Formula  Symmetry  Case  Method  Remark  Result  expt.
orthorhombic Ag₃PS₄  Pmn2₁, no. 31  +1% (100) biaxial strain, out-of-plane dimension fixed  HISS  -  theoretical bandgap 2.73 eV  unstrained Ag3PS4 (Pmn21): band gap 2.43 eV (powder, diffuse reflectance)
MoRu2Cu  P4/mmm  -  PET-OMat-S (machine-learned potential)  -  ΔH_f 0.15 eV per atom  -
Hf2Ge  I4/mcm  -3% biaxial strain in the (001) plane, other dimensions held  r2SCAN  without LO-TO splitting  highest Γ-point phonon frequency 270 1/cm  -
rhombohedral PbCs₂Se₂O₈  R3̄m, no. 166  -  DD-RSH-CAM  -  theoretical smallest direct gap 7.480 eV  -